DFT results

Crystal	Space group	System	Method	Remark	Result	experiment
(2 0 1) La<sub>8</sub>Ca<sub>3</sub>N<sub>9</sub>H<sub>2</sub> surface	C2/m	-	r2SCAN+rVV10	-	E<sub>vac</sub> − E<sub>F</sub> 2.18 eV	-
SnNa<sub>4</sub>O<sub>3</sub>	Cc	-	r2SCAN+rVV10	-	D<sub>calc</sub> 3.30 g/cc; signed distance to the hull of all other phases (positive above) -23 meV per atom; E<sub>coh</sub> 3.63 eV/atom	-
Sc<sub>2</sub>BaSe<sub>4</sub>	Pnma	-	an optimally tuned hybrid (PBE-based, with a spin-orbit correction)	-	theoretical energy difference ΔE<sub>g</sub> between the smallest direct and fundamental band gaps using the optimally tuned (OT) hybrid 0.00 eV	-
orthorhombic AsClF4(1 1 0) surface	Imm2	against: InP	band alignment (HSE06, as a correction to r2SCAN+rVV10)	-	conduction-band discontinuity ΔE<sub>C</sub> with respect to InP (HSE06 hybrid functional) -0.33 eV; E<sub>v</sub>(InP) − E<sub>v</sub> at the HSE06 level 4.60 eV; lower of the HSE06 electron and hole injection barriers from InP -0.33 eV	-
Ba2ScO3I	P4/nmm	-	HSE06+D3	-	formation enthalpy -3.08 eV/atom	-
Re<sub>2</sub>V<sub>2</sub>Al<sub>2</sub>O<sub>15</sub>	R-3m	-	the Bethe-Salpeter equation (on r2SCAN's bands)	-	lowest singlet exciton binding energy from the Bethe–Salpeter equation 1.574 eV; E(first bright exciton) − E(S<sub>1</sub>) 399 meV; total oscillator strength density of the lowest-lying bright exciton 0.17 per nm³; oscillator strength of the first bright exciton along its strongest polarization direction 0.3 per nm³; singlet–triplet exchange splitting of the lowest exciton 343.9 meV	-
NdNiSi2	Cmcm	face: (0 1 0)	a learned potential, on slabs that it relaxed and DFT didn't	-	Wulff-averaged surface energy from slabs optimized by a machine learning interatomic potential without DFT relaxation 1.69 J m-2; surface area share of the dominant form in the equilibrium morphology (slabs relaxed by ML potential, not DFT) 39 %; flatness of the Wulff construction from slabs optimized with a machine-learned interatomic potential and not with DFT 1; elongation of the Wulff polyhedron based on surface slabs relaxed by a machine-learned force field instead of DFT 1.11; sphericity of the equilibrium crystal shape from slabs relaxed with a machine-learning potential rather than DFT 0.96; area fraction of {010} facets in the Wulff shape (MLIP-relaxed slabs, no DFT relaxation) 0.0 %	-
Al2O3: the α-Al2O3(0001) surface with 2 Cl and 2 H added, structure ae32b1	-	-	our DFT code (PBEsol)	-	E − E<sub>initial</sub> -1.71 eV	-
CoCeSi	P4/nmm	-	DFT-PBE	-	formation enthalpy -0.66 eV/atom	-
α-tungsten disilicide	-	-	DFT-PBE	-	D<sub>calc</sub> 9.72 g/cc; signed distance to the hull of all other phases (positive above) -250 meV per atom; E<sub>coh</sub> 6.18 eV/atom; total DOS at the Fermi energy 0.08 per eV per atom	density 9.9 g/cm³ (C11b)
cesium antimony chloride (Cs<sub>3</sub>Sb<sub>2</sub>Cl<sub>9</sub>)	R3m	-	r2SCAN+rVV10	-	theoretical bandgap 2.88 eV	Cs3Sb2Cl9 (P-3m1): optical gap 2.96 eV (powder, absorption edge)
Bi<sub>2</sub>Mg<sub>2</sub>Sr	P-3m1	-	DFT-HSE06	-	theoretical bandgap 1.13 eV	-
20 µm of 2H-Al3GaN4, doped to 4e15 cm⁻³	-	-	DFT-PBEsol	-	excess energy over the binary phases 4.5 meV per atom	-
ScSbO3	Pnma	-	DFT-r2SCAN	-	formation enthalpy -2.48 eV/atom	-
(1 0 0) PdCsTe surface	C2/m	-	r2SCAN+rVV10	-	surface formation energy 0.18 J m-2	-
Pt<sub>3</sub>Sn on Ru-covered Pt(111) with an applied strain of −2% at 150 °C	-	-	RPBE adsorption energies and vibrations in a desorption rate by detailed balance	-	desorption temperature 189 K	-
InGaF6	R-3	-	DFT-r2SCAN	-	average volume per atom 13.0 Å3/atom	-
VZrGe	I4/mmm	-	r2SCAN+rVV10	-	total magnetic moment per atom 0.00 Bohr magnetons per atom	-
GeO2, doped with 10^15.5 cm⁻³ Al, grown at 1000 °C with anion share 1 and 10^0 bar of hydrogen	-	-	VASP (PBEsol with hybrid band edges)	hydrogen from H2 or its compound with the anion, whichever gives it the lower chemical potential	E<sub>F</sub> at 300 K 3.45 eV; acceptor level E<sub>A</sub> 0.313 eV	-
rock-salt ScN	Fm-3m	(100) surface	DFT-PBE	-	surface formation energy 1.17 J m-2	-
Si: the Si(001) surface with 1 B, 1 P, 1 Si and 1 H added, structure b29579	-	-	our DFT code (PBEsol)	-	E − E<sub>initial</sub> 0.10 eV	-
Al<sub>2</sub>Cu<sub>2</sub>SeS<sub>3</sub>	Pm	-	HSE06+D3	-	theoretical bandgap 2.91 eV	-
CaPtZn	Pnma	-	DFT-r2SCAN	-	average volume per atom 19.6 Å3/atom	-
Sr<sub>4</sub>N<sub>2</sub>ICl	R-3m	-	r2SCAN+rVV10	-	D<sub>calc</sub> 4.56 g/cc; signed distance to the hull of all other phases (positive above) 4 meV per atom; E<sub>coh</sub> 4.06 eV/atom	-